{"compound": "double perovskite Pb2MgTeO6", "space_group": "R-3", "method": "G0W0@r2SCAN", "calculated band gap by G0W0 [eV]": 4.66}
{"compound": "TiP2S6", "space_group": "Fdd2", "method": "G0W0@r2SCAN", "calculated band gap by G0W0 [eV]": 2.47}
{"compound": "TiO2-II", "space_group": "Pbcn", "method": "G0W0@r2SCAN", "calculated band gap by G0W0 [eV]": 4.24, "expt.": "TiO2 (Pbcn): band gap = 3.18 eV (powder, nanostructure, valence-loss EELS and UV-VIS diffuse reflectance)"}
{"compound": "Nb2O4BrCl", "space_group": "P-1", "method": "G0W0@r2SCAN", "calculated band gap by G0W0 [eV]": 3.40}
{"compound": "AgGaGeS4", "space_group": "I-4", "method": "G0W0@r2SCAN", "calculated band gap by G0W0 [eV]": 3.31, "expt.": "AgGaGeS4 (Fdd2): band gap = 2.8 eV"}
{"compound": "LiInO2", "space_group": "I41/amd", "method": "G0W0@r2SCAN", "calculated band gap by G0W0 [eV]": 3.99, "expt.": "optical gap = 4.0 eV (from a Tauc plot, at an unstated temperature, by diffuse reflectance, on a powder)"}
{"compound": "SnCl2F2", "space_group": "I4/mmm", "method": "G0W0@r2SCAN", "calculated band gap by G0W0 [eV]": 5.87}
{"compound": "ZnInAlSe4", "space_group": "I-4", "method": "G0W0@r2SCAN", "calculated band gap by G0W0 [eV]": 2.92}
{"compound": "GeS", "space_group": "P2_1/c", "method": "G0W0@r2SCAN", "calculated band gap by G0W0 [eV]": 1.85, "expt.": "GeS (Pnma): band gap = 1.59 eV (single crystal, room-temperature absorption)"}
{"compound": "PbZn2TiO6", "space_group": "R3", "method": "G0W0@r2SCAN", "calculated band gap by G0W0 [eV]": 2.65}
{"compound": "PbTaF9", "space_group": "C2/c", "method": "G0W0@r2SCAN", "calculated band gap by G0W0 [eV]": 4.17}
{"compound": "Tl2Pb3Cl12", "space_group": "P-3", "method": "G0W0@r2SCAN", "calculated band gap by G0W0 [eV]": 3.69}